Calculations on trigonal Ni5Cu3Al4 in P3m1 (at 10 GPa) with PBE yield a D(E) averaged from about 0.4 eV below to about 0.4 eV above EF of 0.464 states/eV per atom. Calculations on rhombohedral NbMoAl10 in R-3 with WC yield a D(E) averaged from about 0.4 eV below to about 0.4 eV above EF of 0.222 states/eV per atom. With LDA, we obtain for monoclinic W2MoReSe8 in Pm a D(E) averaged from about 0.4 eV below to about 0.4 eV above EF of 0.320 states/eV per atom. Calculations on HfTaC2 in Cm (-2% biaxial strain in the (001) plane) with PBE yield a D(E) averaged from about 0.4 eV below to about 0.4 eV above EF of 0.254 states/eV per atom, an elastic strain energy of 20.23 meV atom⁻¹ and an avg. in-plane stress (+ = tension) of -14.18 GPa. With PBEsol, we obtain for tetragonal CoZnO2 in P-4m2 (remark: doubtful) a D(E) averaged from about 0.4 eV below to about 0.4 eV above EF of 0.281 states/eV per atom. With PBEsol, we obtain for orthorhombic FeCoNi2 in Pmm2 a D(E) averaged from about 0.4 eV below to about 0.4 eV above EF of 0.844 states/eV per atom, a degree of spin polarisation around EF of -46.93 % and a maximum site-projected spin moment of 2.748 μB. With PBEsol, we obtain for monoclinic PdNi7Si8 in Cm (-3% biaxial strain in the (001) plane) a D(E) averaged from about 0.4 eV below to about 0.4 eV above EF of 0.306 states/eV per atom, an elastic strain energy of 21.49 meV atom⁻¹ and an avg. in-plane stress (+ = tension) of -9.334 GPa. Calculations on Hf3MoTi2N6 in C2/m with LDA yield a D(E) averaged from about 0.4 eV below to about 0.4 eV above EF of 0.428 states/eV per atom. With r2SCAN+D3(BJ), we obtain for hexagonal GaAlBAs3 in P6_3mc a D(E) averaged from about 0.4 eV below to about 0.4 eV above EF of 0.346 states/eV per atom. Calculations on Re2MoO9 in I4/mmm (I4/mmm order with 56% unlike pairs) with revPBE+U yield a D(E) averaged from about 0.4 eV below to about 0.4 eV above EF of 0.194 states/eV per atom. With LDA, we obtain for tetragonal TaNb2Ru9 in P4/mmm a D(E) averaged from about 0.4 eV below to about 0.4 eV above EF of 1.123 states/eV per atom. With rev-vdW-DF2, we obtain for trigonal W3VS7Se in P3m1 a D(E) averaged from about 0.4 eV below to about 0.4 eV above EF of 0.177 states/eV per atom, a degree of spin polarisation around EF of -16.74 % and a maximum site-projected spin moment of 0.662 μB. With PBE, we obtain for cubic ordered BeTe0.25Se1.75 in F-43m (remark: doubtful) a D(E) averaged from about 0.4 eV below to about 0.4 eV above EF of 0.571 states/eV per atom. Calculations on tetragonal Ti2TaNi2Al11 in P4mm with PBEsol yield a D(E) averaged from about 0.4 eV below to about 0.4 eV above EF of 0.403 states/eV per atom. Calculations on cubic Ta4AlTe4Se4 in F-43m with PBE (remark: doubtful) yield a D(E) averaged from about 0.4 eV below to about 0.4 eV above EF of 0.422 states/eV per atom. With PBE, we obtain for Ti6CN5 in P2/m (+3.38% shear strain between [010] and [100]) a D(E) averaged from about 0.4 eV below to about 0.4 eV above EF of 0.381 states/eV per atom. Calculations on Ga4B2N3Sb3 in Cm with PBEsol+D3 yield a D(E) averaged from about 0.4 eV below to about 0.4 eV above EF of 0.262 states/eV per atom. Calculations on hexagonal CoAg in P6_3/mmc (spins ferromagnetic) with PW91+SOC yield a D(E) averaged from about 0.4 eV below to about 0.4 eV above EF of 1.101 states/eV per atom and a maximum site-projected spin moment of 1.842 μB. Calculations on orthorhombic Pt4Ni2CuAgAl8 in Imm2 (+3% biaxial strain in the (001) plane) with PBEsol yield a D(E) averaged from about 0.4 eV below to about 0.4 eV above EF of 0.302 states/eV per atom. Calculations on trigonal ordered In1.5Ga1.5N2As in P3m1 (+1% biaxial strain in the (10-10) plane) with PBEsol yield a D(E) averaged from about 0.4 eV below to about 0.4 eV above EF of 0.086 states/eV per atom. Calculations on rhombohedral Fe5NiO8 in R-3m (-1.5% biaxial strain in the (10-10) plane) with PBE (remark: not the ground state; doubtful) yield a D(E) averaged from about 0.4 eV below to about 0.4 eV above EF of 0.692 states/eV per atom, a degree of spin polarisation around EF of -92.59 %, a maximum site-projected spin moment of 3.480 μB, an elastic strain energy of 3.282 meV atom⁻¹ and an avg. in-plane stress (+ = tension) of -3.391 GPa. Calculations on IrCo in R-3m (+2.4% uniaxial strain along [0001]) with optB88-vdW yield a D(E) averaged from about 0.4 eV below to about 0.4 eV above EF of 1.317 states/eV per atom and a maximum site-projected spin moment of 1.430 μB. With r2SCAN, we obtain for orthorhombic ordered Ta0.25Nb0.75Co3 in Pmm2 a D(E) averaged from about 0.4 eV below to about 0.4 eV above EF of 0.886 states/eV per atom. Calculations on rhombohedral Mn3SnN in R-3m (+2.4% biaxial strain in the (0001) plane, other dimensions held) with PBE yield a D(E) averaged from about 0.4 eV below to about 0.4 eV above EF of 0.641 states/eV per atom, a maximum site-projected spin moment of 2.515 μB, an elastic strain energy of 11.97 meV atom⁻¹ and an avg. in-plane stress (+ = tension) of 6.048 GPa. Experimentally, unstrained Mn3SnN (Pm-3m) has an ordered moment of 2.5 μB (powder, for Mn, 250 K, neutron diffraction).